monoclinic Cd₂ZnS₃ (Cc) / HSE06 / calculated energy gap: 2.40 eV
rhombohedral LaScO₃ (R-3c) / r2SCAN / E_form: -3.86 eV/atom
tetragonal SrCuSeF(100) slab (P4/nmm), 8.0 Å film / HSE06 / calculated lowest direct bandgap: 2.293 eV [lab value: SrCuSeF (P4/nmm): optical gap = 2.8 eV (at an unstated temperature, by optical transmission, on a film)]
monoclinic HfTa₂TiO₈ (Cm), neutral Ta vacancy defect (site 1 of 2), 36-atom cell, from the pure elements / r2SCAN+D3(BJ) / formation energy: 1.21 eV
rhombohedral UPt(11-20) slab (R-3m), 4.3 Å film / LDA / DOS within ~0.2 eV of E_F: 2.483 states/eV per atom / spin polarisation near the Fermi level: 39.77 % / maximum local spin moment: 1.729 μ_B
RuB (Immm), (010) surface, 4.9 Å film / HSE06 / electron work function: 5.61 eV
tetragonal Sr₂SnO₄ (P4₂/ncm) / PBEsol / lattice parameter a: 5.790 Å / lattice parameter c: 12.35 Å
rhombohedral BaHf₄S₈ (R-3m), neutral Hf vacancy defect (site 2 of 2), 26-atom cell, from the pure elements / r2SCAN / formation energy: 5.67 eV
tetragonal LaAu₆Si₂ (P4/mmm), In substitutional on Si, 1 in 8 / HSE06 / ΔE_sub: 0.45 eV
orthorhombic Sc₂Se(100) slab (Pnma), 10.8 Å film / vdW-DF3-opt1 (remark: doubtful: it includes the strain energy of another functional's geometry) / specific surface energy: 1.10 J/m^2
hexagonal Zr₄GaN₃ (P6₃/mmc), neutral Zr vacancy defect (3-fold site), 48-atom cell, from the pure elements / PBEsol / formation energy: 3.92 eV
tetragonal Sc₂PdSi₂ (P4/mbm) / r2SCAN+D3(BJ) / calculated energy gap: 0.00 eV
Cu3Ga8Ge4 (C2) / HSE06 (remark: doubtful: it includes the strain energy of another functional's geometry) / E_form: 0.06 eV/atom
rhombohedral Fe₂PtNi(10-10) slab (R-3m), 6.0 Å film / r2SCAN / calculated energy gap: 0.00 eV
Ta5GaB2 (Fmmm), neutral Ga vacancy, 32-atom cell, from the pure elements / LDA (remark: doubtful: it includes the strain energy of another functional's geometry) / formation energy: 4.63 eV
trigonal Ti₃TaAl₂N₂ (P3m1) / r2SCAN / DOS within ~0.4 eV of E_F: 0.403 states/eV per atom
LiWF6 (Fm-3m), Cl substituting for F, 1 in 24 / SOGGA (remark: doubtful: it includes the strain energy of another functional's geometry) / ΔE_sub: 2.31 eV
orthorhombic Ti₃Ag₃Au (Cmcm) / r2SCAN (remark: doubtful: the cells may be in different spin or electronic states, so their differences needn't come from the stated change) / magnetic moment per atom: 0.10 μB/atom
tetragonal Au₁₂CuIn₃ (P4/mmm), neutral Au vacancy defect (site 2 of 5), 32-atom cell, from the pure elements / r2SCAN+SOC (remark: doubtful: it includes the strain energy of another functional's geometry) / formation energy: 0.21 eV
Ag2TeI4 (I4/m), (100) surface, 8.0 Å film / WC / electron affinity χ: 4.71 eV
tetragonal La₂Pd₃CuAl₄ (P-4m2), neutral Al antisite on the Pd site (4-fold site), 30-atom cell / r2SCAN / mean outward displacement of first-shell atoms from the defect site: 0.079 Å / largest displacement magnitude among host-lattice atoms: 0.194 Å
orthorhombic BaBF₅ (Amm2) / PET-MAD-S 1.6 (machine-learned potential) / atomic volume: 13.8 Å^3/atom
orthorhombic CrIr₄Ru (Amm2) / r2SCAN / calculated energy gap: 0.00 eV
La2Ni2In (P4/mbm) / PET-MAD-S 1.6 (machine-learned potential) / atomic volume: 22.9 Å^3/atom